DFT results

Within PW91, CaSb2Zn2 in P-3m1 is found to have a near-Fermi-level density of states (DOS, window half-width ≈ 0.2 eV) of 0.038 states/eV per atom.
Within PBEsol, Cu2Sc in I4/mmm is found to have a near-Fermi-level density of states (DOS, window half-width ≈ 0.2 eV) of 0.381 states/eV per atom, a ⟨v_F⟩ of 5.037 10⁵ m/s, an isotropic shear modulus μ (Hill approximation) of 48.28 GPa, an E_VRH of 127.2 GPa, an elastic constant C11 of 144.5 GPa and an elastic constant C12 of 106.7 GPa.
AlCu in P4/mmm was studied in r²SCAN (remark: doubtful), where its ⟨v_F⟩ equals 8.943 10⁵ m/s.
As measured, In (I4/mmm) has a volume of 26.02 Å³/atom (diffraction). In in I4/mmm was studied in PBE+D3, where its average volume per atom equals 26.6 Å3/atom.
Na2O in Fm-3m was studied in PBEsol, where its calculated lowest direct band-gap energy E_dir equals 1.952 eV.
Within HSE06@PBE, antifluorite dipotassium telluride (at 4.5 GPa) is found to have a calculated E_gap of 3.45 eV.
Lu2ZrB6 in R-3m was studied in PW91 (remark: doubtful: it includes the strain energy of another functional's geometry), where its mixing enthalpy with respect to P6/mmm LuB2 and P6/mmm ZrB2 equals 1.456 meV/atom.
Within PW91, Ni3P2Sn2 in R-3m (remark: doubtful: it includes the strain energy of another functional's geometry) is found to have an E_form of -0.24 eV atom⁻¹.
Within PET-OMat-S+D3(BJ) (machine-learned potential), Al2N4ScY in P4mm is found to have an average volume per atom of 10.9 Å3/atom.
MoNTi in I4_1md was studied in LDA, where its near-Fermi-level density of states (DOS, window half-width ≈ 0.2 eV) equals 0.765 states/eV per atom.
L12 Cu3Pt (at 9 GPa) was studied in PBE, where its average volume per atom equals 12.3 Å3/atom.
Within PBEsol, AlGaP2 in P-4m2 is found to have a compression modulus of 86 GPa.
Hf2CP in P-3m1 was studied in PBEsol, where its average volume per atom equals 14.8 Å3/atom.
C2HfSn in P-4m2 was studied in r²SCAN, where its volumetric mass density equals 8.290 g/cm³, its average nearest-neighbor distance ⟨d_NN⟩ equals 2.177 Å, its length of lattice vector a equals 3.580 Å, its unit-cell parameter c equals 5.021 Å and its mean bond length between the Sn site and its 4 nearest neighbours equals 2.205 Å.
Experimentally, Re (P63/mmc) has a bulk modulus of 358.7 GPa (298 K, isothermal, ultrasonic). Re in Fm-3m was studied in LDA, where its compression modulus equals 409 GPa.
BeZnSeTe in P3m1 was studied in PET-OMat-S+D3(BJ) (machine-learned potential), where its isotropic shear modulus μ (Hill approximation) equals 31.82 GPa, its E_VRH equals 81.52 GPa, its elastic constant C11 equals 108.2 GPa, its elastic constant C12 equals 43.40 GPa, its elastic constant C13 equals 29.82 GPa and its elastic constant C33 equals 136.9 GPa.
CaAg3 in Pm-3m was studied in r²SCAN, where its near-Fermi-level density of states (DOS, window half-width ≈ 0.4 eV) equals 0.418 states/eV per atom.
Within revTPSS, WC-type hafnium monosulfide is found to have an average volume per atom of 16.8 Å3/atom.
N4NbZr3 in Pm-3m was studied in r²SCAN, where its E_form equals -1.73 eV atom⁻¹.
Within PBE, CuIr in P4/mmm is found to have a frequency of the lowest Γ-point optical mode (negative values denote imaginary frequencies) of 155.3 1/cm.
Experiment gives RbCl (Fm-3m) a band gap of 8.3 eV. Within PBEsol, rocksalt rubidium chloride is found to have a calculated E_gap of 4.89 eV.
Within HSE06, InN2Sc in P3m1 (under biaxial strain of +1.2% in the (0001) plane) is found to have a calculated lowest direct band-gap energy E_dir of 2.502 eV.
B2PSb in R3m (-3% strain applied along the [0001] axis) was studied in PBE+D3(BJ), where its direction-averaged hole mass m_h (harmonic mean) equals 0.258 m_e.
Ni3Si (trinickel silicide) in Pm-3m was studied in PET-OMAD-S (machine-learned potential), where its average volume per atom equals 10.4 Å3/atom.